Ru2MoTi (Cmcm); PBEsol; density of electronic states g(E) within roughly 0.2 eV on either side of the Fermi level: 0.888 states/eV per atom; G_Hill: 93.67 GPa; E_VRH: 251.1 GPa; ν_VRH: 0.340; speed of sound (longitudinal, polycrystalline): 6.203 km s⁻¹; transverse wave speed c_T in a polycrystalline solid: 3.052 km s⁻¹
ZnTaNO2 (I4/mcm); PBEsol; V/N: 11 Å3/atom
Ge2BiSbSe5 (R3m); LDA; lowest q = 0 optical phonon frequency ν_opt (minus sign if imaginary): 30.41 cm⁻¹
CuO (P42/mmc); RPA@r2SCAN (remark: doubtful: it includes the strain energy of another functional's geometry); E_form: -0.7 eV/atom; vs experimental value: CuO (C2/c): formation enthalpy -156 kJ/mol (298 K, NIST-JANAF thermochemical tables)